Simulation summary

GaWBr$_{6}$ in F$\bar{4}$3m, cubic (on the lattice of WGaCl6) was studied in r²SCAN, where its DOS within ~0.2 eV of E$_{F}$ equals 0.683 states/eV per atom. Ga$_{3}$B$_{2}$As$_{5}$ in Imm2, orthorhombic was studied in HSE06, where its unit-cell edge length a equals 3.720 Å, its lattice parameter b equals 18.64 Å, its c-axis lattice parameter equals 5.399 Å, its crystal density equals 5.369 g/cc and its average nearest-neighbor distance ⟨d$_{NN}$⟩ equals 2.203 Å. SrSi2-type barium silicide was studied in PET-OMAD-S (machine-learned potential), where its cell volume per atom equals 25 A^3/atom. Experiment gives BaSi2 (P-3m1) a volume of 25.20 Å³/atom (diffraction). Within rev-vdW-DF2, GaGeS$_{3}$ in P$\bar{3}$1m, trigonal is found to have a formation enthalpy of -0.5 eV atom⁻¹. Within HSE06, Ta4Os2NiPdSn4 in I-4 is found to have a unit-cell edge length a of 6.139 Å, a c-axis lattice parameter of 12.27 Å, a crystal density of 12.53 g/cc, an average nearest-neighbor distance ⟨d$_{NN}$⟩ of 2.610 Å, a smallest first-neighbour distance of palladium of 2.665 Å and a maximum distance from Pd to its first-shell neighbors of 2.705 Å. Within SCAN+rVV10, RbScSSe in R3m (on the lattice of KScSSe) is found to have a calculated minimum direct band gap of 2.601 eV. YScSe in P4/nmm was studied in SG4, where its lowest optical-branch frequency at the BZ center (negative for an imaginary mode) equals 111.2 1/cm. NiPtPdCu in F-43m was studied in PBEsol, where its cell volume per atom equals 13 A^3/atom.